Simulation summary

Q: What does r²SCAN+rVV10+SOC give for tetragonal Ba2AuGa3Al4 (space group P-4m2)?
A: The average DOS within approximately ±0.4 eV of the Fermi level is 0.324 states/eV per atom.

Task: estimate the HISS result for a gallium-for-aluminum substitution (Ga_Al) (site 2 of 2) in orthorhombic Sr3LaTaAl3O12 (space group Amm2) (substitution level 1/6).
Answer: average DOS within approximately ±0.4 eV of the Fermi level 0.286 states/eV per atom

Q: What does LDA give for a neutral C-on-Ga antisite in YFe2Ga2C (space group P4/mmm) (24-atom cell)?
A: The average DOS within approximately ±0.4 eV of the Fermi level is 0.748 states/eV per atom, the spin polarization around the Fermi energy is 11.95 %, the total magnetic moment per cell is 2.324 μ_B and the highest spin magnetic moment among all atomic sites is 0.557 μ_B.

Task: estimate the rev-vdW-DF2 result for super-Cmcm indium antimonide.
Answer: average DOS within approximately ±0.4 eV of the Fermi level 0.360 states/eV per atom

Task: estimate the PBEsol result for a neutral vacancy on the titanium sublattice (V_Ti) (15-fold site) in tetragonal Ti10PtSb5 (space group I422) (simulation box of 32 atoms).
Answer: average DOS within approximately ±0.4 eV of the Fermi level 1.002 states/eV per atom

Task: estimate the HSE06 result for hexagonal Ag3Sb (space group P63/mmc).
Answer: average DOS within approximately ±0.4 eV of the Fermi level 0.227 states/eV per atom

Task: estimate the LAK result for a neutral Hf vacancy (15-fold site) in Hf4Al3 (space group Cmmm) (28-atom cell).
Answer: average DOS within approximately ±0.4 eV of the Fermi level 0.560 states/eV per atom

Task: estimate the optPBE-vdW result for a neutral vacancy on the gold sublattice (V_Au) (site 1 of 3) in orthorhombic MnAu5Zn2 (space group Pbam) (simulation box of 32 atoms).
Answer: average DOS within approximately ±0.4 eV of the Fermi level 0.410 states/eV per atom, spin polarization around the Fermi energy -22.26 %, total magnetic moment per cell 15.74 μ_B and highest spin magnetic moment among all atomic sites 3.833 μ_B

Task: estimate the revTPSS result for a manganese-for-tin substitution (Mn_Sn) (next to 1 Ge and 3 Sn) in trigonal Sn5Ge7 (space group P3) (substitution level 1/15).
Answer: average DOS within approximately ±0.4 eV of the Fermi level 0.177 states/eV per atom, spin polarization around the Fermi energy 11.79 %, total magnetic moment per cell 4.006 μ_B and highest spin magnetic moment among all atomic sites 3.746 μ_B

Task: estimate the MS-B86bl result for neutral hydrogen at an interstitial site (H_i) in tetragonal Au2Al (space group I41/amd) (simulation box of 30 atoms).
Answer: average DOS within approximately ±0.4 eV of the Fermi level 0.285 states/eV per atom

Q: What does r²SCAN give for triclinic Ti4Ta3NbC8 (space group P-1)?
A: The average DOS within approximately ±0.4 eV of the Fermi level is 0.290 states/eV per atom.

Task: estimate the PBEsol result for Pb substituting for Sb in Ti6VSb2 (space group P-62m) (1 in 6).
Answer: average DOS within approximately ±0.4 eV of the Fermi level 1.030 states/eV per atom

Task: estimate the MS1 result for a cadmium-for-silver substitution (Cd_Ag) in monoclinic Ca2Ag2Al3 (space group C2/m) (substitution level 1/12).
Answer: average DOS within approximately ±0.4 eV of the Fermi level 0.448 states/eV per atom

Task: estimate the HSE06 result for a neutral vacancy on the gold sublattice (V_Au) (4-fold site) in tetragonal YAu2GaAl (space group P4/nmm) (simulation box of 30 atoms).
Answer: average DOS within approximately ±0.4 eV of the Fermi level 0.399 states/eV per atom

Q: What does r²SCAN give for a tin-for-indium substitution (Sn_In) (site 1 of 2) in tetragonal HfTiNi2Cu2In2 (space group P-4m2) (substitution level 1/8)?
A: The average DOS within approximately ±0.4 eV of the Fermi level is 0.408 states/eV per atom.

Q: What does r²SCAN give for tetragonal Ca4Fe4P4C3N (space group I4mm)?
A: The average DOS within approximately ±0.4 eV of the Fermi level is 0.331 states/eV per atom, the spin polarization around the Fermi energy is -12.86 %, the highest spin magnetic moment among all atomic sites is 1.920 μ_B and the alloy formation enthalpy from the P4/nmm parent compounds CaFePN and CaFePC is -9.087 meV/atom.

Q: What does rVV10 give for a neutral native tantalum interstitial (Ta_i) in trigonal TaMo3S7Te (space group P3m1) (simulation box of 36 atoms)?
A: The average DOS within approximately ±0.4 eV of the Fermi level is 0.255 states/eV per atom.

Q: What does SCAN give for a lead-for-aluminum substitution (Pb_Al) (site 4 of 7) in monoclinic WAl4 (space group Cm) (substitution level 1/24)?
A: The average DOS within approximately ±0.4 eV of the Fermi level is 0.248 states/eV per atom.

Q: What does PBEsol give for a tungsten-for-tantalum substitution (W_Ta) in tetragonal Ta2Pd3 (space group I4/mmm) (substitution level 1/10)?
A: The average DOS within approximately ±0.4 eV of the Fermi level is 0.674 states/eV per atom.

Task: estimate the r²SCAN result for cubic Ca3Ru4Ga4 (space group I-43m).
Answer: average DOS within approximately ±0.4 eV of the Fermi level 0.566 states/eV per atom

Task: estimate the r²SCAN result for an indium-for-germanium substitution (In_Ge) (site 1 of 6) in tetragonal ordered Sn0.0625Ge0.9375 (space group P-42m) (6.67% In doping).
Answer: average DOS within approximately ±0.4 eV of the Fermi level 0.146 states/eV per atom

Q: What does r²SCAN+rVV10 give for cubic ScTaFe4 (space group F-43m)?
A: The average DOS within approximately ±0.4 eV of the Fermi level is 0.535 states/eV per atom, the spin polarization around the Fermi energy is 6.27 % and the highest spin magnetic moment among all atomic sites is 2.417 μ_B.
In the lab, ScTaFe4 (alloy, P63/mmc) shows an ordered moment of 0.38 μB (for Fe, 1.5 K, neutron powder diffraction).

Task: estimate the r²SCAN+SOC result for tetragonal Ba2CaAu (space group P4/mmm).
Answer: average DOS within approximately ±0.4 eV of the Fermi level 0.976 states/eV per atom

Q: What does optPBE-vdW give for monoclinic La3MnRu5Sb6 (space group P2) (pair in the far arrangement)?
A: The average DOS within approximately ±0.4 eV of the Fermi level is 0.756 states/eV per atom, the spin polarization around the Fermi energy is -12.96 %, the total magnetic moment per cell is 5.673 μ_B and the highest spin magnetic moment among all atomic sites is 3.104 μ_B.

Task: estimate the PBEsol result for a hafnium-for-zirconium substitution (Hf_Zr) (next to 6 Au and 4 Pt) in tetragonal Zr2PtAu3 (space group P4mm) (substitution level 1/8).
Answer: average DOS within approximately ±0.4 eV of the Fermi level 0.398 states/eV per atom

Task: estimate the PBEsol result for a neutral Pt vacancy in BaPtAl6 (space group P4/mmm) (32-atom cell).
Answer: average DOS within approximately ±0.4 eV of the Fermi level 0.320 states/eV per atom

Task: estimate the PBEsol result for trigonal CaCu2As2 (space group P-3m1).
Answer: average DOS within approximately ±0.4 eV of the Fermi level 0.627 states/eV per atom

Task: estimate the PBEsol result for neutral aluminum on the germanium site (Al_Ge) in tetragonal FeAlGe (space group I4mm) (simulation box of 27 atoms).
Answer: average DOS within approximately ±0.4 eV of the Fermi level 0.287 states/eV per atom, spin polarization around the Fermi energy 26.12 %, total magnetic moment per cell 7.984 μ_B and highest spin magnetic moment among all atomic sites 1.047 μ_B

Task: estimate the HSE12 result for neutral hydrogen at an interstitial site (H_i) in triclinic Mg8Rh2Au (space group P-1) (simulation box of 33 atoms).
Answer: average DOS within approximately ±0.4 eV of the Fermi level 0.256 states/eV per atom

Task: estimate the GAM result for hexagonal Zr10Ga3Bi3 (space group P-62m).
Answer: average DOS within approximately ±0.4 eV of the Fermi level 0.671 states/eV per atom

Task: estimate the PBEsol result for an oxygen-for-carbon substitution (O_C) (next to 6 Zr) in triclinic Zr5TiC6 (space group P-1) (substitution level 1/18) (remark: doubtful: it relaxed to a cell whose proportions differ from the given one's by over 8%).
Answer: average DOS within approximately ±0.4 eV of the Fermi level 0.182 states/eV per atom

Task: estimate the r²SCAN+SOC result for neutral carbon at an interstitial site (C_i) in tetragonal MgSc2Ge2 (space group P4/mbm) (simulation box of 30 atoms).
Answer: average DOS within approximately ±0.4 eV of the Fermi level 0.332 states/eV per atom